Calculated properties

Within HSE06, rhombohedral ordered Mg0.25Zn0.75CN2 [R-3m] is found to have a V/N of 10.8 Å³/atom.

Within PBEsol+D3, Li2PbF6 [R3] (remark: without LO-TO splitting) is found to have a highest Γ-point phonon frequency of 483 cm⁻¹.

monoclinic In2Ga2SnO8 [C2/m] was studied in SCAN, where its computed bandgap energy equals 2.10 eV.

Within PBEsol, cubic CaH2 [Fm-3m] (relaxed from the fluorite structure) is found to have a computed bandgap energy of 0.00 eV.

Within PBEsol, monoclinic Y3ScGeBiTe2 [Pm] is found to have a V/N of 27.0 Å³/atom.

Within AM05, Y4Hf3Zr3O18 [Cm] is found to have a computed minimum direct band gap of 2.918 eV.

Within PBEsol, monoclinic IrPtCo6Si4 [Pm] (biaxial ε_∥ = -1%, (001) plane) is found to have a lattice constant a of 5.078 Å, a b-axis length of 3.694 Å, a unit cell dimension c of 7.152 Å, a crystallographic density D_x of 10.56 g/cm3, an average distance from each atom to its closest neighbor of 2.291 Å and a smallest first-neighbour distance of iridium of 2.374 Å.

orthorhombic ordered Cs2AuAs0.5P0.5 [Amm2] was studied in vdW-DF-cx (remark: doubtful: it includes the strain energy of another functional's geometry), where its formation energy per atom equals -0.51 eV per atom.

cubic Rh2TiGe [Fm-3m] was studied in LDA, where its N(E) within ~0.2 eV of E_F equals 1.372 states/eV per atom and its avg. Fermi velocity v_F equals 1.728 10⁵ m/s.

Experiment gives Ta5B6 (Cmmm) a volume of 10.61 Å³/atom (diffraction). Within PET-MAD-S 1.6 (machine-learned potential), orthorhombic Ta5B6 [Cmmm] is found to have a V/N of 10.6 Å³/atom.

NiO2F [C2221] was studied in PET-OMat-S (machine-learned potential), where its bulk modulus K equals 66 GPa.

Within GAM, trigonal Bi3RuSc2O9 [P-3m1] (lattice parameters set to Bi3RuFe2O9 values) is found to have a N(E) within ~0.4 eV of E_F of 0.292 states/eV per atom, a spin polarisation near the Fermi level of -64.39 % and a largest local magnetic moment (spin contribution) of 1.018 Bohr magnetons.

Within vdW-DF2, orthorhombic BaSrSnO4 [Cmcm] is found to have a computed bandgap energy of 2.78 eV.

Within r2SCAN, trigonal Lu3PBi2 [P-3m1] (biaxial ε_∥ = -0.75%, (0001) plane) is found to have a N(E) within ~0.2 eV of E_F of 0.192 states/eV per atom, an E_strain of 1.479 meV per atom and an avg. in-plane stress (+ = tension) of -0.910 GPa.

rhombohedral Ga4N3P [R3m] was studied in r2SCAN, where its V/N equals 13.4 Å³/atom.

Within AM05, perovskite KMgF3 is found to have a formation energy per atom of -3.19 eV per atom.

monoclinic In2Ga2ZnCuO8 [Pm] was studied in PBEsol, where its V/N equals 11.7 Å³/atom.

In the lab, Sr4Ti3O10 (I4/mmm) shows a band gap of 3.39 eV (film, 49.3 nm, in the basal plane, ellipsometry and reflectivity). Within HSE06, tetragonal Sr4Ti3O10 [I4/mmm] ([110]–[001] shear strain: +4.5%) is found to have a computed bandgap energy of 3.30 eV.

tetragonal Y3O4Br [P4/mmm] was studied in r2SCAN, where its formation energy per atom equals -3.57 eV per atom.

Within MACE-MPA-0 (machine-learned potential), orthorhombic MnFeGe [Pmmn] is found to have a formation energy per atom of -0.14 eV per atom.

trigonal MgCd2Zn3S6 [P3m1] (biaxially strained by +2% in the (11-20) plane, cell otherwise fixed) was studied in PBEsol, where its computed bandgap energy equals 1.25 eV.

tetragonal CuGa4AlTe8 [P-42m] was studied in PBEsol, where its energy at which optical absorption first reaches 10 per micrometre equals 1.460 eV, its reflectance at 589 nm equals 37.88 %, its index of refraction n for 589 nm light equals 3.878, its imaginary part of the refractive index at 589 nm equals 1.084, its index of refraction n for 193 nm light equals 1.240 and its imaginary part of the refractive index at 193 nm equals 2.270.

Within optPBE-vdW, monoclinic ordered GeSe0.75Te0.25 [Pm] (+1.6% uniaxial strain parallel to [010]) is found to have a V/N of 26.7 Å³/atom.

When unstrained HgSe (F-43m) is measured, the band gap is 0.0 eV (zero-gap material). Within LDA, zinc-blende HgSe [F-43m] (+3.6% shear strain between [110] and [001]) is found to have a computed bandgap energy of 0.00 eV.